{"compound": "K4AgInTe4", "space_group": "I222", "method": "r²SCAN+rVV10", "average volume per atom [Å3/atom]": 37.0}
{"compound": "TaZn", "space_group": "Pm-3m", "method": "r2SCAN meta-GGA", "average volume per atom [Å3/atom]": 15.7}
{"compound": "Ba2NiTeO6", "space_group": "P-3m1", "method": "r²SCAN+U", "average volume per atom [Å3/atom]": 15.1, "observed": "Ba2NiTeO6 (R-3m): volume 13.87 Å³/atom (diffraction)"}
{"compound": "ErTi3Bi4", "space_group": "Fmmm", "method": "DFT (PBE)", "average volume per atom [Å3/atom]": 23.7}